Simulation summary

1. FeB (Pnma), (001) facet, 7.9 Å thick: DFT-PBE (remark: doubtful: it includes the strain energy of another functional's geometry) E$_{surf}$ 2.77 J/m²
2. MoAl5 (R-3c): LAK N(E) within ~0.4 eV of E$_F$ 0.235 states/eV per atom
3. alpha-GeSe (Pnma), sheet, 1 layer: DFT (LDA) electron affinity 3.61 eV; vs observed: GeSe (Pnma): electron affinity 4.27 eV (ionisation energy less the band gap)
4. romarchite (SnO), sheet, N = 2 layers: DFT (LDA) VBM depth below vacuum 4.55 eV; vs observed: SnO (P4/nmm): ionisation energy 4.65 eV (film, p-type, measured in air, photoelectron spectroscopy in air)
5. ZrTiS$_4$ (P2$_1$2$_1$2): DFT-PBE lattice constant a 5.639 Å, lattice constant b 6.235 Å, c-axis length 7.216 Å, crystallographic density D$_x$ 3.499 g/cc, ⟨d$_{NN}$⟩ 2.392 Å, avg. distance from Zr to its 6 NNs 2.560 Å
6. In$_2$GaAl$_2$As$_5$ (Cm), (010) facet, 8.4 Å thick: DFT-PBEsol (remark: doubtful: it includes the strain energy of another functional's geometry) E$_{surf}$ 0.64 J/m²
7. Y$_2$TaNbO$_8$ (P$\bar{1}$): DFT (LDA) (remark: doubtful: it includes the strain energy of another functional's geometry) mixing energy relative to YNbO$_4$ and YTaO$_4$ in the P21/c structure 0.094 meV/atom
8. RuCo3Al4 (P4/mmm), (110) surface, 6.1 Å film: DFT-PBEsol E$_{surf}$ 2.46 J/m²
9. Rb$_2$PdTe$_2$ (Immm), (100) facet, 7.9 Å thick: SevenNet-l3i5 (machine-learned potential) E$_{surf}$ 0.34 J/m²
10. MgZnSi$_2$N$_4$ (P2$_1$), S atom occupying a N lattice site (S$_{N}$) (site 2 of 4), 1-in-16 replacement: DFT-r2SCAN substitution energy 3.89 eV
11. Ga$_2$Al$_3$As$_5$ (Imm2), (100) facet, 8.1 Å thick: PBE0@PBE (remark: doubtful: the k-points may have missed a band edge, or a crossing of bands) electron affinity 3.51 eV
12. Fe4Co (I4/mmm), (001) surface, 7.0 Å film: DFT-PBEsol magnetization M 2.55 μ_B/atom
13. IrAl$_3$ (Pm$\bar{3}$m), (111) facet, 11.1 Å thick: DFT-PBEsol computed band-gap energy 0.00 eV
14. TiO2(B) (C2/m), (110) surface, 10.7 Å film: RPBE VBM depth below vacuum 7.06 eV; vs observed: TiO2 (P42/mnm): ionisation energy 8 eV ((110) face)
15. Cu (Fm-3m): DFT-r2SCAN cell volume per atom 11.6 A^3/atom; vs observed: volume 11.81 Å³/atom (diffraction)
16. Sb$_4$Se$_3$Te$_3$ (Pm): PBE+D3(BJ) cell volume per atom 28.8 A^3/atom
17. MoReS$_4$ (Pmma): rev-vdW-DF2 N(E) within ~0.4 eV of E$_F$ 0.425 states/eV per atom
18. InGa$_2$Al$_3$As$_6$ (Pm), Pb atom occupying a Ga lattice site (Pb$_{Ga}$) (site 1 of 2), 1-in-4 replacement: vdW-DF-cx (remark: doubtful: it includes the strain energy of another functional's geometry) substitution energy 1.58 eV
19. Li$_2$ZrTeO$_6$ (R3), vanadium atom occupying a Te lattice site, 1-in-4 replacement: DFT-r2SCAN lattice constant a 5.144 Å, c-axis length 13.88 Å, average distance from the dopant site to its 6 nearest neighbors 1.895 Å, relative change in mean atomic volume -0.762 %
20. PdSeS (P2$_1$/c), neutral Pd antisite on the Se site (Pd$_{Se}$), 24-atom simulation cell: DFT-HSE06 computed largest energy gap near the Fermi level 0.479 eV, computed energy gap between occupied and unoccupied states 0.479 eV; vs observed: undoped PdSeS (alloy, Pbca): band gap 0.65 eV
21. Cd$_5$S$_2$SeTe$_2$ (R3m): DFT-PBEsol lattice constant a 4.343 Å, c-axis length 53.39 Å, crystallographic density D$_x$ 5.487 g/cc, ⟨d$_{NN}$⟩ 2.607 Å, separation of the closest pair of atoms 2.516 Å
22. BiSbSeTe$_2$ (Pm), sheet, number of layers: 1: HSE06@PBE (remark: doubtful) VBM depth below vacuum 5.23 eV
23. Pd (Fm$\bar{3}$m): DFT-r2SCAN N(E) within ~0.4 eV of E$_F$ 1.758 states/eV per atom
24. In3AlGa2P3As3 (P31m): DFT-PBEsol (remark: doubtful: it includes the strain energy of another functional's geometry) enthalpy of formation -0.23 eV atom⁻¹